Calculated properties

[r2SCAN meta-GGA] Y2CAs (I-42d): volume = 19.4 A^3/atom
[HSE06 hybrid DFT] AgBr (P3m1): volume = 28.4 A^3/atom; vs experiment: AgBr (Fm-3m): volume 24.07 Å³/atom (diffraction)
[r2SCAN meta-GGA] La2Ni5C3 (P4/mbm), NM calculation: volume = 13.8 A^3/atom; vs experiment: La2Ni5C3 (P4/mbm): volume 13.98 Å³/atom (diffraction)
[DFT (PBE)] Er2Ir5B2 (R-3m): volume = 15.0 A^3/atom
[r2SCAN+U] InGaF6 (R-3): volume = 13.0 A^3/atom
[r2SCAN+U] NiF3 (C2/c): volume = 10.7 A^3/atom
[r2SCAN+U] chrysoberyl-type BeCr2O4: volume = 9.1 A^3/atom
[r2SCAN meta-GGA] YCo4B4 (P42/nmc): volume = 9.6 A^3/atom
[r2SCAN meta-GGA] TaMnCo2B6 (Amm2), NM calculation: volume = 8.1 A^3/atom
[r2SCAN meta-GGA] MnO(SO4)·H2O (C2): volume = 10.3 A^3/atom
[DFT (PBEsol)] TlBiO2 (I-4): volume = 23.6 A^3/atom
[r2SCAN meta-GGA] Ni6Ge2P (I4/mmm): volume = 12.7 A^3/atom
[r2SCAN meta-GGA] Na2MnVO4 (Pc): volume = 13.9 A^3/atom
[r2SCAN meta-GGA] MgNiZn2 (F-43m): volume = 13.7 A^3/atom
[r2SCAN+rVV10] KCu2O4 (C2/m): volume = 14.6 A^3/atom
[r2SCAN meta-GGA] YCo2NiZn2 (P6/mmm): volume = 14.8 A^3/atom